Calculated properties

Task: estimate the PBEsol result for orthorhombic Cu2MnS4Sn (Fmm2).
Answer: G_VRH 23.37 GPa, isotropic Young's modulus in the Voigt–Reuss–Hill (VRH) scheme 63.62 GPa, maximum local spin moment 3.959 μB, Poisson's ratio from the Hill-averaged bulk and shear moduli 0.361, polycrystalline longitudinal elastic wave velocity v_l 4.864 km/s and v_t (polycrystal) 2.268 km/s
As measured, Cu2MnS4Sn (I-42m) has an ordered moment of 4.28 μB (for Mn, at 2 K, by neutron diffraction, on a single crystal).